Calculated properties

formula  symmetry  case  theory  remark  net magnetic moment μ [μB per atom]  experiment
NiP2Se6Sn  C2  -  vdW-DF-C09  -  0.2  -
AsCa2O6V  I4/m  -  PBE  doubtful: the run may have ended in a false, metastable or unconverged electronic or spin state  0.2  -
C2CdFeO6  R-3  with the lattice vectors of CaCdC2O6  PBEsol+U  -  0.4  -
ordered ReSe1.25Te0.75  P3m1  with the lattice vectors of W4Se5Te3  LDA  doubtful  0.0  -
MgMnO2  I41/amd  -  r²SCAN  -  0.0  -
L12 FePt3  Pm-3m  -  r²SCAN  not the ground state  1.2  Fe0.25Pt0.75 (alloy, Fm-3m): saturation moment per atom = 0.94 μB (4.2 K, magnetization)
SrMnSbF  P4/nmm  +0.75% biaxial strain in the (001) plane  r²SCAN  -  0.0  -
Ag4CrNaO4  Pmmn  -  r²SCAN  -  0.3  -
CdFe5O8  F-43m  external pressure of 6 GPa  LAK  -  1.0  -
FGaMnO5Sr2  Pmmm  [100]–[001] shear strain: +4.5%  HSE06  not the ground state  0.3  -
BiMn2O6Ti  R3  -  r²SCAN  -  0.1  -
HgMn4Pb  P-6m2  ε_biax = +2.4% in the (10-10) plane  WC  -  0.0  -